Compound; Symmetry; System; observed; Method; Remark; Result
orthorhombic SmCoGa; Pnma; -; a = 6.868, b = 4.493, c = 7.253 Å (diffraction, on the paper's own axes); GGA-PBE; -; "cell parameter a 8.170 Å; unit-cell edge length b 4.119 Å; c 7.626 Å"
orthorhombic TiSiS₂; Pmm2; +1.5% uniaxial strain along [100]; -; TPSS; doubtful: it includes the strain energy of another functional's geometry; strain energy -0.793 meV/atom
monoclinic GaAlO₃; Cm; -; -; GLLB-SC; -; electron effective mass 0.37 m_e
BaSrScTaO6; P4/nmm; -; -; PW91; doubtful: it includes the strain energy of another functional's geometry; formation energy from the elements -3.35 eV per atom
α′-CoFe; -; -2.4% biaxial strain in the (001) plane; unstrained Fe0.5Co0.5 (Pm-3m): saturation moment per atom 2.42 μB (magnetization); r²SCAN; -; net magnetic moment μ 2.36 μ_B/atom
PtFe5; P-3m1; on the lattice of PtCu5; -; revPBE; -; computed band-gap energy 0.00 eV
orthorhombic CaPbHf₂O₆; Amm2; -; -; GGA-PBE; -; harmonic mean of the directional hole effective masses 0.584 m_e
hexagonal-diamond germanium; -; +1% uniaxial strain along [11-20], other dimensions held; unstrained Ge (4-layer polytype, P63/mmc): highest zone-centre phonon 299 cm⁻¹ (powder, Raman); GGA-PBEsol; without LO-TO splitting; ω_max(Γ) 285 1/cm
tetragonal CsSnClI₂; P4/mmm; -; -; HSE06@PBE; -; computed band-gap energy 0.83 eV
rhombohedral AuCrC₂O₆; R-3; -; -; MACE-MPA-0 (machine-learned potential); doubtful: it relaxed to a cell whose proportions differ from the given one's by over 8%; lowest optical phonon frequency at Γ (imaginary shown as negative) 46.65 1/cm
trigonal Mo₂S₂SeTe; P3m1; -2% biaxial strain in the (0001) plane; -; HSE06; -; computed band-gap energy 0.92 eV
BaCaF4; R-3m; +1.5% biaxial strain in the (11-20) plane; -; PBE+D3; doubtful; harmonic mean of the directional hole effective masses 3.402 m_e
orthorhombic Ti₃Al₅; Pmmm; -1% uniaxial strain along [100]; -; LDA; -; density of states N(E) averaged over approximately E_F ± 0.2 eV 0.569 states/eV per atom
hexagonal ZrTiGe₂; P-6m2; -; -; PET-OMAD-S (machine-learned potential); -; "C44 101.8 GPa; Poisson's ratio from the Hill-averaged bulk and shear moduli 0.285; polycrystalline longitudinal sound velocity 5.557 km/s; shear sound speed (polycrystalline) 3.048 km/s; Debye temperature Θ_D from the average sound velocity 383.2 K"
orthorhombic NbTi₃Si₄; Pmmm; -; -; GGA-PBE; -; "cell parameter a 3.589 Å; unit-cell edge length b 4.387 Å; c 7.593 Å; ρ 4.845 g/cm^3; mean distance to the closest neighbouring atom 2.604 Å"
orthorhombic NbV₃O₈; Cmmm; -; -; PET-OMat-S (machine-learned potential); -; lowest optical phonon frequency at Γ (imaginary shown as negative) -84.93 1/cm